| Compound | Space group | System | Method | Volume [Å³ per atom] | experimental value |
|---|---|---|---|---|---|
| monoclinic NiRuGe₂ | P2₁/m, No. 11 | +2.4% (001) biaxial strain | rSCAN | 14.5 | - |
| orthorhombic In₂AuSb₂ | Aea2, No. 41 | - | r2SCAN | 25.4 | - |
| monoclinic Zn₅MgO₆ | Cm, No. 8 | - | PBE | 12.4 | - |
| monoclinic SnSi₇ | Pm, No. 6 | - | PET-OMat-S (machine-learned potential) | 22.1 | - |
| monoclinic Nb₄TaN₅ | C2/m, No. 12 | - | r2SCAN | 10.8 | - |
| rhombohedral Ga₂Zn₃O₆ | R3m, No. 160 | -1% (0001) biaxial strain | MACE-MPA-0 (machine-learned potential) | 11.5 | - |
| tetragonal Ru₂LaP₂ | I4/mmm, No. 139 | -2.4% (110) biaxial strain | PBE | 17.2 | - |
| cubic Nb₃Ta | Pm3̄n, No. 223 | - | revPBE | 18.8 | - |
| hexagonal CoMn | P6̄m2, No. 187 | under uniaxial strain of -3% in the [0001] direction | MEAM (force field) | 11.4 | - |
| cubic GaZn₂Si | Fm3̄m, No. 225 | at p = 8 GPa | PBE | 15.2 | - |
| h-GaTe | - | - | PBE+D3(BJ) | 29.9 | GaTe (C2/m): volume = 29.94 Å³/atom (diffraction) |
| hexagonal AlOs₃YSi | P6₃/mmc, No. 194 | - | MACE-MPA-0 (machine-learned potential) | 16.6 | - |
| hexagonal Mo₃SnS₈ | P6̄m2, No. 187 | - | PBE+D3(BJ) | 18.3 | - |
| cubic Zn₃P₂ | Ia3̄, No. 206 | - | MACE-MPA-0 (machine-learned potential) | 18.9 | Zn3P2 (P42/nmc): volume = 18.59 Å³/atom (diffraction) |
| orthorhombic PdMgF₄ | Cmmm, No. 65 | - | PW91 | 13.0 | - |
| trigonal MoVTiN₃ | P3m1, No. 156 | at p = 6 GPa | PET-OMAD-S (machine-learned potential) | 9.0 | - |
| Al5P4As | I-4 | +2.4% uniaxial strain along [001] | PBE+D3(BJ) | 20.9 | - |
| Fe3S4 | Fd-3m | - | PBE | 15.2 | volume = 17.20 Å³/atom (diffraction) |
| MnPdGe | P-62m | spins alternating (0001) planes | PBE | 15.4 | MnPdGe (P-62m): volume = 15.17 Å³/atom (diffraction) |
| tetragonal TiHfPb₂O₆ | I4/m, No. 87 | - | MACE-MPA-0 (machine-learned potential) | 13.4 | - |
| tetragonal Sn₆YLu | P4/mmm, No. 123 | - | PBE | 26.1 | - |
| tetragonal RuZrSr₂O₆ | I4/m, No. 87 | under uniaxial strain of +1.2% in the [100] direction | SevenNet-0 (machine-learned potential) | 13.5 | - |
| orthorhombic WGeSi | Cmcm, No. 63 | - | MACE-MPA-0 (machine-learned potential) | 14.4 | - |
| MnSe | R-3m | at 6 GPa | PBE | 18.2 | MnSe (P63mc) at ambient pressure: volume = 24.70 Å³/atom (diffraction) |